DFT results

In2Al3As4Sb (R3m)
functional: GGA-PBEsol
volumetric mass density: 4.649 g cm⁻³
mean distance to the closest neighbouring atom: 2.530 Å
lattice parameter a: 4.196 Å
c: 51.44 Å
average distance from the In site to its 4 nearest neighbors: 2.606 Å

Rb2AgMnF6 (Fm-3m)
functional: GGA-PBEsol
total magnetic moment per atom: 0.40 μ_B/atom

W2Se3S, 2D form, +1.2% biaxial strain in its plane
functional: GGA-PBEsol
remark: doubtful
EA: 3.74 eV

Li2Co3TaO8 (R-3m), +1% uniaxial strain along [0001]
functional: GGA-PBE
m_h* (harmonic average over directions): 2.467 m_e

K2MnF4 (I4/mmm), +1.5% uniaxial strain along [110], other dimensions held
functional: r²SCAN
total magnetic moment per atom: 0.00 μ_B/atom

SrGd2AlP3 (Cmce)
functional: PBE+U
average volume per atom: 23.7 Å3/atom

ZrNbCN (R3m)
functional: rev-vdW-DF2
DOS within ~0.2 eV of E_F: 0.323 states/eV per atom
average Fermi velocity: 6.804 10⁵ m/s

In6Ga2Te3Se5 (Pm)
functional: PBE+D3(BJ)
formation energy from the elements: -0.38 eV/atom

AgSeVO5 (Pbcm)
functional: GGA-PBEsol
remark: doubtful
effective mass of electrons: 0.87 m_e

Ta6CP5 (P2/m)
functional: SevenNet-l3i5 (machine-learned potential)
modulus of rigidity (Hill average): 52.51 GPa
isotropic Young's modulus in the Voigt–Reuss–Hill (VRH) scheme: 142.1 GPa

InGaAlP3 (P3m1), on the lattice of InGaAlAs3
functional: HSE
calculated energy gap: 1.47 eV

Se (P3121)
functional: vdW-DF2
average volume per atom: 31.0 Å3/atom
measured: volume 27.26 Å³/atom (diffraction)

In6P3As2Sb (P3m1), -0.5% biaxial strain in the (0001) plane
functional: GFN1-xTB (tight binding)
average volume per atom: 28.0 Å3/atom

ScAl2BN4 (Pm)
functional: PET-OMat-S (machine-learned potential)
average volume per atom: 10.3 Å3/atom

Pb2SnTiO6 (Fm-3m)
functional: HSE
calculated energy gap: 4.12 eV

TiPBr (P3m1), -1.5% biaxial strain in the (0001) plane, other dimensions held
functional: r²SCAN
calculated energy gap: 1.20 eV